1. Sc2Ta2Al3 [P6/mmm], +0.5% biaxial strain in the (0001) plane: PBEsol density of states within about 0.2 eV of the Fermi energy 0.587 states/eV per atom, E<sub>strain</sub> 0.677 meV per atom, mean in-plane stress σ<sub>∥</sub> (positive = tensile) 1.394 GPa
2. CaF2-type Ga<sub>2</sub>Pt: LAK density of states within about 0.2 eV of the Fermi energy 0.360 states/eV per atom, mean magnitude of the group velocity on the Fermi surface 11.23 10⁵ m/s
3. tetragonal HfO<sub>6</sub>Sr<sub>2</sub>Zr [P4/m]: MACE-MPA-0 (machine-learned potential) V/N 14.2 Å³/atom
4. rhombohedral GaIn<sub>2</sub>N<sub>5</sub>Sc<sub>2</sub> [R3m]: PBEsol V/N 11.4 Å³/atom
5. orthorhombic antimony selenide: r2SCAN+D3(BJ) V/N 27.6 Å³/atom [expt.: volume = 27.09 Å³/atom (diffraction)]
6. monoclinic AlInN<sub>4</sub>Sc<sub>2</sub> [Cm], pressure: 10 GPa: PET-OMat-S (machine-learned potential) V/N 10.6 Å³/atom
7. TlSe [P63/mmc], -0.5% biaxial strain in the (0001) plane: r²SCAN lattice parameter a 5.100 Å, unit cell dimension c 5.866 Å, density 7.122 g/cm3, nearest-neighbor distance averaged over all atoms 2.933 Å, d<sub>min</sub>(Se–first shell) 2.933 Å, longest Se–neighbour distance in the first coordination sphere 2.945 Å [expt.: unstrained TlSe (tetragonal, I4/mcm): density = 8.15 g/cm³]
8. orthorhombic FeGe<sub>2</sub>Mn<sub>5</sub> [Amm2]: PBEsol magnetic moment 1.15 μ_B/atom
9. GaAl3Sb4 [P-4m2]: PET-MAD-S 1.6 (machine-learned potential) V/N 29.4 Å³/atom
10. tetragonal O<sub>6</sub>RuSr<sub>2</sub>Zr [I4/m], under biaxial strain of -1.5% in the (001) plane: MACE-MPA-0 (machine-learned potential) E<sub>strain</sub> 4.911 meV per atom, mean in-plane stress σ<sub>∥</sub> (positive = tensile) -3.939 GPa
11. orthorhombic K<sub>2</sub>LiS<sub>4</sub>V [Fddd], under biaxial strain of +1% in the (001) plane: PBEsol harmonic mean of the directional hole effective masses 2.065 mₑ, E<sub>strain</sub> 0.314 meV per atom, mean in-plane stress σ<sub>∥</sub> (positive = tensile) 0.361 GPa
12. cubic BiCrPbSe<sub>6</sub>Sr [F-43m]: PBE density of states within about 0.2 eV of the Fermi energy 0.829 states/eV per atom, spin polarization near E<sub>F</sub> 44.12 %, largest on-site spin moment 2.575 μB
13. half-Heusler AsLiMg, ε_[001] = -0.75%, uniaxial: PBE E<sub>strain</sub> 0.303 meV per atom, uniaxial stress (tension positive) -0.632 GPa
14. orthorhombic GeSe<sub>2</sub>Sn [Pmn2<sub>1</sub>], (010) biaxial strain, ε<sub>∥</sub> = -2.25%, ε<sub>⊥</sub> = 0: rev-vdW-DF2 E<sub>strain</sub> 8.273 meV per atom, mean in-plane stress σ<sub>∥</sub> (positive = tensile) -2.373 GPa
15. SrSn2As2 [R-3m]: r²SCAN V/N 28.1 Å³/atom [expt.: volume = 27.27 Å³/atom (diffraction)]
16. monoclinic Al<sub>2</sub>Ga<sub>2</sub>O<sub>8</sub>Sn [C2/m], under biaxial strain of -1% in the (001) plane: vdW-DF2 conduction-band effective mass 0.34 mₑ